First-principles data

211 MAX phase AlZr2C
functional: LDA
density of states within about 0.2 eV of the Fermi level: 0.341 states/eV per atom

CuO (space group P42/mmc), +1.5% uniaxial strain along [001]
functional: MS2
density of states within about 0.2 eV of the Fermi level: 0.555 states/eV per atom
mean Fermi velocity: 2.985 10⁵ m/s

K2AgMnF6 (space group Fm-3m), on the lattice of Rb2AgMnF6
functional: LDA
density of states within about 0.2 eV of the Fermi level: 0.197 states/eV per atom
spin polarisation near the Fermi level: 100 %
largest spin moment on one atom: 3.962 μB

VWS2Se2 (space group P-6m2), uniaxial strain ε = -1% along [1-100]
functional: PBE+D3(BJ)
density of states within about 0.2 eV of the Fermi level: 0.425 states/eV per atom
spin polarisation near the Fermi level: -41.35 %
largest spin moment on one atom: 0.665 μB
energy relative to the unstrained cell: 1.095 meV/atom
uniaxial stress, positive in tension: -1.929 GPa

PdCo (space group P-6m2), cell parameters taken from CoAg
functional: PBEsol
density of states within about 0.2 eV of the Fermi level: 1.153 states/eV per atom
mean Fermi velocity: 3.187 10⁵ m/s
spin polarisation near the Fermi level: -73.75 %
largest spin moment on one atom: 1.980 μB
measured: unstrained Co0.5Pd0.5 (alloy, Fm-3m): ordered moment = 1.97 μB (for Co, magnetic diffuse neutron scattering)

Ti5Zr (space group P-6m2), +3% uniaxial deformation along [11-20], cell otherwise fixed
functional: PBEsol
density of states within about 0.2 eV of the Fermi level: 1.087 states/eV per atom
energy relative to the unstrained cell: 8.065 meV/atom
uniaxial stress, positive in tension: 4.529 GPa

AgPb3 (space group P63/mmc)
functional: PBEsol
density of states within about 0.2 eV of the Fermi level: 0.439 states/eV per atom

PtPd2Fe (space group Pmmm)
functional: PBEsol
density of states within about 0.2 eV of the Fermi level: 0.974 states/eV per atom
mean Fermi velocity: 3.184 10⁵ m/s
spin polarisation near the Fermi level: -31.22 %
largest spin moment on one atom: 3.107 μB